Simulation summary

r2SCAN+rVV10 gives Cd3ZnSe4 (space group P-43m) a calculated band gap of 1.17 eV.
r2SCANh gives Bi8ScIn7O24 (space group P1) a bandgap calculated with spin–orbit coupling (SOC) of 3.74 eV, a calculated density of 8.63 g/cc and an E_compound − E_competing phases of 35 meV/atom.
HSE06 hybrid DFT gives inverse trirutile Mn2TeO6 (space group P4_2/mnm) a calculated band gap of 2.77 eV.
DFT (PBEsol) predicts that the (11-21) surface of LaNi3Cu2 (space group P6/mmm) (no spin) has a surface energy γ of 1.75 J/m^2.
r2SCAN meta-GGA gives ScRuSn (space group I4/mmm) a ΔHf of -0.65 eV per atom.
In the lab, Li2CdSnS4 (Pmn21) shows a volume of 22.48 Å³/atom (296 K, diffraction). r2SCAN+rVV10 gives wurtz-stannite Li2CdSnS4 a volume per atom of 22.4 A^3/atom.
r2SCAN meta-GGA gives Ac5Ir2O12 (space group C2/m) a magnetic moment per atom of 0.00 Bohr magnetons per atom.
r2SCAN meta-GGA gives LaAu2(10-12) surface (space group P6/mmm) a vacuum work function of 3.33 eV.
r2SCAN meta-GGA predicts that KSr4(BO3)3(110) surface (space group Ama2) has a VBM depth below vacuum of 3.40 eV.
When CuAlSnS4 (α, cubic) is measured, the density is 4.08 g/cm³ (direct density measurement). r2SCAN meta-GGA gives CuAlSnS4 (space group Imma) a calculated density of 4.22 g/cc, an E_compound − E_competing phases of -3 meV/atom and an E_coh of 3.98 eV per atom.
r2SCAN+rVV10 gives Pb5Bi4(11-3) surface (space group P2_1/m) a vacuum work function of 3.93 eV.
HSE06 hybrid DFT gives Cs24Cr7MoO28 (space group P1) a ΔHf of -1.69 eV per atom.
r2SCAN meta-GGA predicts that a dilute Hg solute in NiPdSi2 (space group P2_1/m) has a mercury heat of solution of 1.27 eV, an E_sol(Hg) at the solubility limit of 1.27 eV and a ΔV_rel(Hg) of 8.7 Å^3.
r2SCAN meta-GGA gives Pr2GaTe (space group Cmcm) a ΔHf of -1.21 eV per atom.
r2SCAN+rVV10 predicts that PrBeN(111) surface (space group Cmcm) has a vacuum work function of 2.67 eV.
derived from a search for surface states (r2SCAN) gives rhombohedral Al4C3 a bulk bandgap retention at the surface with a semilocal functional of 94 %.